* TaTi₅C₆ (tantalum titanium carbide) (P3̄m1, no. 164): DFT (r2SCAN) mean atomic volume 10 Å³/atom
* Co5IrNi3 (P31m): DFT (PBEsol) mean atomic volume 11 Å³/atom
* Y₂SbO₂ (I4/mmm, no. 139): DFT (r2SCAN) mean atomic volume 20 Å³/atom
* Ga₂SiTe (I4̄2d, no. 122), -2% uniaxial strain parallel to [001]: PET-OMAD-S (machine-learned potential) mean atomic volume 25 Å³/atom
* InVO₄ (indium vanadium oxide) (I4₁/a, no. 88): PET-MAD-S 1.6 (machine-learned potential) mean atomic volume 11 Å³/atom [measured: InVO4 (Cmcm): volume = 13.53 Å³/atom (diffraction)]
* Bi₂WO₆ (bismuth tungsten oxide) (Aea2, no. 41), -0.75% uniaxial strain parallel to [010]: DFT (r2SCAN) mean atomic volume 14 Å³/atom [measured: unstrained Bi2WO6 (Pca21): volume = 13.55 Å³/atom (diffraction)]
* Ag-Cu-Al compound AgCu₃Al₂ (P3m1, no. 156): EAM (force field) mean atomic volume 15 Å³/atom
* MoPt2-type VPt2 (Immm), +2% biaxial strain in the (001) plane: PET-MAD-S 1.6 (machine-learned potential) mean atomic volume 15 Å³/atom [measured: unstrained VPt2 (Immm): volume = 14.39 Å³/atom (diffraction)]
* β1-AlCu₃ (Fm3̄m, no. 225): DFT (LDA) mean atomic volume 12 Å³/atom
* CsO₃Cl (R3m, no. 160): SevenNet-0 (machine-learned potential) mean atomic volume 21 Å³/atom [measured: volume = 19.67 Å³/atom (298 K, diffraction)]
* CaYZn (Cm): hybrid DFT (HSE06) mean atomic volume 29 Å³/atom
* V₆GaSb (vanadium gallium antimonide) (Pm3̄, no. 200): SOGGA11 mean atomic volume 15 Å³/atom